Calculated properties

crystal & space group & system & functional & remark & result & observed \\
\hline
Zr3Cr3Si5Sn & Immm & - & DFT-PBE & - & ΔHf -0.49 eV/atom & - \\
Al4FeHgS8 & F-43m & - & DFT-PBE & - & theoretical band gap 0.00 eV & - \\
NiCoFe2B4 & Pm & (001)-plane biaxial strain: +1% & DFT-PBE & - & a-axis length 4.013 Å; length of lattice vector b 3.014 Å; unit-cell parameter c 5.255 Å; mass density 7.123 g cm⁻³; mean nearest-neighbour (NN) spacing 1.966 Å; shortest Fe–neighbor distance in the first coordination shell 2.099 Å & - \\
copper aluminum ditelluride & P3m1 & (0001)-plane biaxial strain: +0.5% & PET-MAD-S 1.6+D3(BJ) (machine-learned potential) & without LO-TO splitting & highest Γ-point phonon frequency 378 cm-1 & - \\
Pt3IrMo4 & Pmm2 & (001)-plane biaxial strain: -1.5% & DFT (LDA) & - & a-axis length 2.667 Å; length of lattice vector b 4.340 Å; unit-cell parameter c 9.798 Å; mass density 17.00 g cm⁻³; mean nearest-neighbour (NN) spacing 2.667 Å; shortest Mo–neighbor distance in the first coordination shell 2.667 Å & - \\
magnesium chloride & P-4m2 & - & r²SCAN+D4 & - & polycrystalline shear modulus in the Voigt-Reuss-Hill approximation 7.72 GPa; Young's modulus (Voigt–Reuss–Hill average) 19.81 GPa; structural energy difference relative to the R-3m form 117.1 meV per atom; polycrystalline Poisson's ratio ν (Hill average) 0.282 & - \\
Ni & Fm-3m & - & DFT-r2SCAN & - & total magnetic moment per atom 0.72 μB per atom & saturation moment per atom = 0.61 μB (fcc, 298 K) \\
orthorhombic Cu3Ba2YO7 & - & -1% uniaxial strain parallel to [100] & DFT-PBEsol & - & maximum first-shell bond length around barium 3.006 Å; strain averaged over the two transverse directions 0.373 % & - \\
CuLiO & I4/mmm & sheared by +3.38% between the [110] and [001] axes & WC & - & reciprocal of the direction-averaged inverse hole effective mass 3.136 m₀ & - \\
Ag2PtCeMg4 & R-3m & -1% uniaxial strain parallel to [11-20] & DFT-PBEsol & doubtful & DOS within ~0.2 eV of EF 1.575 states/eV per atom & - \\
AlIn2ScO6 & R3 & - & DFT-PBEsol & without LO-TO splitting & highest Γ-point phonon frequency 631 cm-1 & - \\
NiRuNb2Si2 & R-3m & - & vdW-DF-cx & - & average volume per atom 16.3 A^3/atom & - \\
MgFeO3 & R-3 & - & DFT-PBE & - & total magnetic moment per atom 0.40 μB per atom & - \\
alpha-boron & R-3m & +3% uniaxial strain parallel to [1-100] & DFT-PBEsol & - & E_strained − E_unstrained 8.306 meV per atom; uniaxial tensile stress (negative in compression) 12.30 GPa & - \\
W2GeSi3 & C2/m & +1.5% uniaxial strain parallel to [100] & DFT-PBE & - & DOS within ~0.4 eV of EF 0.170 states/eV per atom & - \\
Bi8Te9 & R-3m & +1.5% uniaxial strain parallel to [11-20] & PBE+D3(BJ) & - & unit-cell parameter c 101.5 Å; mass density 8.129 g cm⁻³; mean nearest-neighbour (NN) spacing 3.099 Å; shortest Bi–neighbor distance in the first coordination shell 3.053 Å; maximum first-shell bond length around bismuth 3.257 Å; strain averaged over the two transverse directions -0.509 % & unstrained Bi8Te9 (R-3m): a = 4.41, c = 103 Å (diffraction) \\